Formula	Space group	System	observed	Theory	Remark	Result
TaW$_{5}$	#65	-3.6% [001] uniaxial strain	-	DFT (r2SCAN)	-	lowest ω$_{opt}$(Γ) (< 0 if imaginary) 144.8 1/cm
Ti$_{2}$Mo$_{2}$C$_{3}$	#12	-	-	DFT (PBEsol)	-	mean density of states in a window of roughly ±0.2 eV centred on E$_{F}$ 0.367 states/eV per atom; G$_{H}$ 163.3 GPa; modulus of elasticity (Hill average) 400.8 GPa; ν$_{H}$ 0.227; longitudinal acoustic velocity (polycrystalline average) 8.168 km s⁻¹; aggregate shear-wave velocity V$_{S}$ 4.855 km s⁻¹
AlInSi$_{2}$O$_{7}$	#5	-	-	DFT (PBEsol)	-	G$_{H}$ 68.85 GPa; modulus of elasticity (Hill average) 182.4 GPa; largest normal-mode wavenumber at the simulation cell's Brillouin-zone center 1069 1/cm; formation energy referenced to the C2/m phases of In$_{2}$Si$_{2}$O$_{7}$ and Al$_{2}$Si$_{2}$O$_{7}$ -4.267 meV atom⁻¹; ν$_{H}$ 0.325; longitudinal acoustic velocity (polycrystalline average) 7.794 km s⁻¹
LiRuO$_{3}$	#11	-	-	DFT (PBEsol)	-	V/N 11.6 A^3/atom
PtIn$_{2}$	#225	+4.5% shear deformation between [110] and [001]	-	N12	-	lowest ω$_{opt}$(Γ) (< 0 if imaginary) 127.8 1/cm
kesterite Cu$_{2}$ZnSnSe$_{4}$	-	at a pressure of 6 GPa	Cu2ZnSnSe4 (tetragonal, I-4) at ambient pressure: band gap = 1.0 eV	HISS+SOC	-	theoretical E$_{g}$ (direct) 1.283 eV
Mg2AgGaTe4	I-42m	+3% uniaxial strain along [001]	-	PET-OMAD-S (machine-learned potential)	-	lowest ω$_{opt}$(Γ) (< 0 if imaginary) 45.03 1/cm
Cs$_{2}$SrZn$_{2}$Se$_{3}$S	#8	-	-	DFT (PBEsol)	-	E$_{f}$ -1.22 eV/atom
Cs$_{2}$TiBr$_{5}$I	#107	+1% (110) biaxial strain	-	DFT (PBEsol)	doubtful	average ε$_{∞}$ 4.387; direction-averaged n(0) 2.095
W2NbS3Se3	Cm	-	-	rVV10	-	V/N 20.3 A^3/atom
InGaAsP	P-4m2	-0.75% uniaxial strain along [001]	-	GFN1-xTB (tight binding)	without LO-TO splitting	highest phonon wavenumber at q = 0 (without LO–TO splitting) 349 1/cm
Li$_{4}$NBr	#166	-	-	DFT-LDA	-	m$_{e}$* 0.38 m_0
TiFeCoSi	#216	-	-	MACE-MPA-0 (machine-learned potential)	-	lowest ω$_{opt}$(Γ) (< 0 if imaginary) 243.1 1/cm
InBPSb	#160	-1.5% [0001] uniaxial strain	-	hybrid DFT (HSE06)	-	theoretical E$_{g}$ (direct) 1.214 eV
Mo$_{3}$Ru$_{2}$Cu	#123	-	-	hybrid DFT (HSE06)	-	mean density of states in a window of roughly ±0.2 eV centred on E$_{F}$ 0.768 states/eV per atom
Ni$_{2}$CuSn	#139	-	Ni2CuSn (Fm-3m): volume = 13.05 Å³/atom (diffraction)	DFT (PBEsol)	-	V/N 12.8 A^3/atom
Sb$_{2}$S$_{2}$Te	#166	-0.75% (0001) biaxial strain	-	optB86b-vdW	-	strain energy E$_{s}$ 0.866 meV atom⁻¹; average in-plane normal stress (+ tensile, − compressive) -0.668 GPa
LiAg$_{2}$La$_{3}$O$_{6}$	#12	-	-	DFT (PBEsol)	-	bulk modulus B$_{0}$ 95 GPa
BeCdSn$_{2}$As$_{4}$	#121	-	-	DFT-LDA	-	theoretical electronic band gap 0.00 eV
KTlSi	#187	-	-	DFT (PBEsol)	-	elastic stiffness constant C$_{33}$ 31.70 GPa; elastic stiffness constant C$_{44}$ 8.06 GPa; ν$_{H}$ 0.241; longitudinal acoustic velocity (polycrystalline average) 3.148 km s⁻¹; aggregate shear-wave velocity V$_{S}$ 1.839 km s⁻¹; θ$_{D}$^el 192.2 K
In3AsS2Se4	Cm	-	-	r2SCAN+D3(BJ)	doubtful	m$_{e}$* 0.56 m_0
ZrRuBr$_{6}$	#157	-	-	DD-r2SCANH	-	theoretical electronic band gap 3.52 eV
Ba$_{3}$HfZr$_{2}$O$_{9}$	#164	+2.25% shear deformation between [0001] and [11$\bar{2}$0]	-	GW (G0W0 from r2SCAN)	-	theoretical electronic band gap 4.84 eV
ZrO$_{2}$	#137	at a pressure of 5 GPa	ZrO2 (tetragonal, P42/nmc): smallest direct gap = 5.87 eV (film, nanostructure, 5 nm layers in Al2O3 nanolaminate, Al2O3 absorption subtracted, optical transmission and reflection)	hybrid DFT (HSE06)	-	theoretical E$_{g}$ (direct) 5.841 eV